Calculated properties

With PBE0, we obtain for rhombohedral F6 Sb1 Tl1 (space group R$\bar{3}$, no. 148) a volume of 18 A^3/atom.

Calculations on monoclinic Cl2 F8 Li2 Mn3 (space group Cm, no. 8) with DFT-r2SCAN yield a volume of 14 A^3/atom.

Calculations on tetragonal Au2 In2 Mg3 (space group I4/mmm, no. 139) with DFT-PBE yield a volume of 21 A^3/atom.

With optB86b-vdW, we obtain for HT-Li$_3$InBr$_6$ a volume of 25 A^3/atom.

With r2SCAN+rVV10, we obtain for K4CrSe2Cl3 (space group P3m1) a volume of 26 A^3/atom.

Calculations on orthorhombic F3 Na1 V1 (space group Fdd2, no. 43) with r2SCAN+rVV10 yield a volume of 13 A^3/atom.

Calculations on tetragonal H1 Mn2 Na1 S2 (space group I4mm, no. 107) with DFT-r2SCAN yield a volume of 18 A^3/atom.

With DFT-r2SCAN, we obtain for triclinic Lu2 Mg1 O12 Zr4 (space group P1, no. 1) a volume of 12 A^3/atom.

Calculations on orthorhombic Os1 P1 Ti1 (space group Ima2, no. 46) with DFT-PBE yield a volume of 14 A^3/atom.

With r2SCAN+U+rVV10, we obtain for VF4 (space group I41md) a volume of 12 A^3/atom. Experiment gives VF4 (P21/c) a volume of 12.83 Å³/atom (diffraction).

Calculations on Au2InGa2 (space group P63/mmc) with DFT-r2SCAN yield a volume of 20 A^3/atom.

With r2SCAN+rVV10, we obtain for ClF2 (space group P1) a volume of 18 A^3/atom.